First-principles data

compound  space group  system  functional  remark  result  experimental value
IrRh  P4/mmm  -1.5% biaxial strain in the (001) plane  GGA-PBE  -  cell length a 2.678 Å; c-axis length 3.905 Å; crystallographic density D<sub>x</sub> 17.50 g/cm3; average nearest-neighbour interatomic distance 2.678 Å; shortest Ir nearest-neighbour distance 2.678 Å; longest Ir–X distance (X = first-shell neighbor) 2.720 Å  -
Pt<sub>4</sub>Pd  C2/m  (001) plane strained biaxially by -1%  GGA-PBEsol  -  cell length a 9.078 Å; cell length b 2.736 Å; c-axis length 6.805 Å; crystallographic density D<sub>x</sub> 19.87 g/cm3; average nearest-neighbour interatomic distance 2.733 Å; shortest Pt nearest-neighbour distance 2.731 Å  -
In2Ga2SSe3  P3m1  +0.5% uniaxial strain along [1-100]  PBE+D3(BJ)  -  cell length a 3.865 Å; c-axis length 16.15 Å; crystallographic density D<sub>x</sub> 5.088 g/cm3; average nearest-neighbour interatomic distance 2.542 Å; shortest In nearest-neighbour distance 2.620 Å; longest In–X distance (X = first-shell neighbor) 2.626 Å  -
WTiO<sub>4</sub>  Pmn2<sub>1</sub>  -  r²SCAN  -  cell length a 2.855 Å; cell length b 9.551 Å; c-axis length 4.778 Å; crystallographic density D<sub>x</sub> 7.537 g/cm3; average nearest-neighbour interatomic distance 1.943 Å; shortest O nearest-neighbour distance 1.897 Å  -
Sr<sub>2</sub>PtO<sub>2</sub>S<sub>2</sub>  Imm2  under uniaxial strain of +0.5% in the [001] direction  GGA-PBE  -  cell length a 4.122 Å; cell length b 4.595 Å; c-axis length 14.23 Å; crystallographic density D<sub>x</sub> 5.747 g/cm3; average nearest-neighbour interatomic distance 2.287 Å; shortest O nearest-neighbour distance 2.050 Å  -
σ-Ta<sub>2</sub>Al  P4<sub>2</sub>/mnm  under uniaxial strain of -1% in the [110] direction  GGA-PBEsol  -  cell length a 9.817 Å; c-axis length 5.179 Å; crystallographic density D<sub>x</sub> 12.94 g/cm3; average nearest-neighbour interatomic distance 2.637 Å; shortest Ta nearest-neighbour distance 2.570 Å; longest Ta–X distance (X = first-shell neighbor) 3.293 Å  unstrained Ta2Al (Nb2Al type, P42/mnm): a = 9.828, c = 5.232 Å; unstrained Ta2Al (P42/mnm): density = 12.774 g/cm³ (X-ray)
LaN3O6  R3m  -1.2% biaxial strain in the (0001) plane  GGA-PBEsol  -  cell length a 10.19 Å; c-axis length 4.324 Å; crystallographic density D<sub>x</sub> 3.546 g/cm3; average nearest-neighbour interatomic distance 1.379 Å; shortest O nearest-neighbour distance 1.249 Å; longest O–X distance (X = first-shell neighbor) 1.265 Å  -
layered Li<sub>2</sub>MnO<sub>3</sub>  -  under uniaxial strain of -1.5% in the [100] direction  GGA-PBEsol  not the ground state  cell length a 4.820 Å; cell length b 8.496 Å; c-axis length 4.977 Å; crystallographic density D<sub>x</sub> 4.025 g/cm3; average nearest-neighbour interatomic distance 1.931 Å; shortest O nearest-neighbour distance 1.886 Å  Li2MnO3 (monoclinic layered, C2/m): a = 4.926, b = 8.512, c = 5.022 Å (powder XRD, on the paper's own axes); unstrained Li2MnO3 (monoclinic, C2/m): density = 3.9 g/cm³
periclase (magnesium monoxide)  -  under an applied pressure of 4.5 GPa  r²SCAN  -  cell length a 4.160 Å; crystallographic density D<sub>x</sub> 3.717 g/cm3; average nearest-neighbour interatomic distance 2.080 Å; shortest O nearest-neighbour distance 2.080 Å; longest O–X distance (X = first-shell neighbor) 2.080 Å; volume strain ε<sub>V</sub> -2.442 %  MgO (Fm-3m) at ambient pressure: a = 4.213 Å (bulk); MgO (periclase, Fm-3m) at ambient pressure: density = 3.6 g/cm³ (298 K)
Ti<sub>5</sub>Te<sub>4</sub>  I4/m  under an applied pressure of 2 GPa  GGA-PBE  -  cell length a 10.12 Å; c-axis length 3.684 Å; crystallographic density D<sub>x</sub> 6.594 g/cm3; average nearest-neighbour interatomic distance 2.781 Å; shortest Ti nearest-neighbour distance 2.765 Å; longest Ti–X distance (X = first-shell neighbor) 2.930 Å  Ti5Te4 (Ti5Te4 type, I4/m) at ambient pressure: a = 10.16, c = 3.77 Å
PtNi<sub>3</sub>Al<sub>4</sub>  P4/mmm  (001) plane strained biaxially by +0.8%  GGA-PBE  -  cell length a 2.937 Å; c-axis length 11.88 Å; crystallographic density D<sub>x</sub> 7.765 g/cm3; average nearest-neighbour interatomic distance 2.535 Å; shortest Pt nearest-neighbour distance 2.667 Å; longest Pt–X distance (X = first-shell neighbor) 3.091 Å  -
Ni<sub>2</sub>GaBi  Pmn2<sub>1</sub>  -  GGA-PBE  -  cell length a 4.047 Å; cell length b 6.229 Å; c-axis length 5.182 Å; crystallographic density D<sub>x</sub> 10.07 g/cm3; average nearest-neighbour interatomic distance 2.539 Å; shortest Ni nearest-neighbour distance 2.460 Å  -
In<sub>2</sub>AlGaN<sub>4</sub>  Pm  -  GGA-PBE  -  cell length a 5.859 Å; cell length b 3.363 Å; c-axis length 10.98 Å; crystallographic density D<sub>x</sub> 5.869 g/cm3; average nearest-neighbour interatomic distance 1.995 Å; angle between the a and c axes of the conventional cell 90.16 °  -
molybdenum mononitride  P6<sub>3</sub>/mmc  (0001) plane strained biaxially by -2%  GGA-PBE  -  cell length a 2.798 Å; c-axis length 11.51 Å; crystallographic density D<sub>x</sub> 9.356 g/cm3; average nearest-neighbour interatomic distance 2.147 Å; shortest Mo nearest-neighbour distance 2.131 Å; longest Mo–X distance (X = first-shell neighbor) 2.197 Å  unstrained MoN (hexagonal): density = 9.2 g/cm³ (298 K)
Pd<sub>3</sub>Ag<sub>3</sub>Ge<sub>2</sub>  R-3m  under an applied pressure of 4 GPa  GGA-PBE  -  cell length a 4.446 Å; c-axis length 22.50 Å; crystallographic density D<sub>x</sub> 10.19 g/cm3; average nearest-neighbour interatomic distance 2.691 Å; mean radius of the first coordination shell around the silver site 2.915 Å  -
InCuO  Cmme  -  GGA-PBEsol  -  cell length a 5.944 Å; cell length b 8.502 Å; c-axis length 4.043 Å; crystallographic density D<sub>x</sub> 6.318 g/cm3; average nearest-neighbour interatomic distance 1.992 Å; shortest In nearest-neighbour distance 2.338 Å  -
NaSb3O9  P6/mmm  -1% biaxial strain in the (0001) plane  GGA-PBE  -  cell length a 7.430 Å; c-axis length 3.973 Å; crystallographic density D<sub>x</sub> 4.652 g/cm3; average nearest-neighbour interatomic distance 2.021 Å; shortest Na nearest-neighbour distance 2.552 Å; longest Na–X distance (X = first-shell neighbor) 2.552 Å  -
LaNi<sub>4</sub>Cu  P-6m2  under uniaxial strain of +1.5% in the [0001] direction  GGA-PBEsol  -  cell length a 4.930 Å; c-axis length 3.988 Å; crystallographic density D<sub>x</sub> 8.650 g/cm3; average nearest-neighbour interatomic distance 2.513 Å; shortest Ni nearest-neighbour distance 2.445 Å; longest Ni–X distance (X = first-shell neighbor) 2.480 Å  -
HfNi6Ge3Si3  P-6m2  -1.5% biaxial strain in the (0001) plane  GGA-PBEsol  -  cell length a 4.891 Å; c-axis length 7.725 Å; crystallographic density D<sub>x</sub> 8.640 g/cm3; average nearest-neighbour interatomic distance 2.408 Å; shortest Si nearest-neighbour distance 2.368 Å; longest Si–X distance (X = first-shell neighbor) 2.642 Å  -
Ga<sub>3</sub>AsSb<sub>2</sub>  P3m1  (0001) plane strained biaxially by +1%  r²SCAN  -  cell length a 4.277 Å; c-axis length 10.32 Å; crystallographic density D<sub>x</sub> 5.358 g/cm3; average nearest-neighbour interatomic distance 2.565 Å; shortest As nearest-neighbour distance 2.460 Å; longest As–X distance (X = first-shell neighbor) 2.576 Å  -
GaAlNP  Cm  -  r²SCAN  -  cell length a 13.00 Å; cell length b 3.500 Å; c-axis length 8.268 Å; crystallographic density D<sub>x</sub> 3.899 g/cm3; average nearest-neighbour interatomic distance 2.054 Å; angle between the a and c axes of the conventional cell 105.8 °  -
MoReS2Se2  P3m1  at 3 GPa  PBE+D3(BJ)  -  cell length a 3.149 Å; c-axis length 12.05 Å; crystallographic density D<sub>x</sub> 8.091 g/cm3; average nearest-neighbour interatomic distance 2.428 Å; shortest Mo nearest-neighbour distance 2.388 Å; longest Mo–X distance (X = first-shell neighbor) 2.510 Å  -
spinel cobalt rhodium oxide  -  -  PBE+U  -  cell length a 8.596 Å  a = 8.495 Å (powder, diffraction)
BaHfP2  R-3m  at 1.5 GPa  GGA-PBEsol  -  cell length a 3.869 Å; c-axis length 21.36 Å; crystallographic density D<sub>x</sub> 6.793 g/cm3; average nearest-neighbour interatomic distance 2.756 Å; mean bond length between the Ba site and its 6 nearest neighbours 3.104 Å  -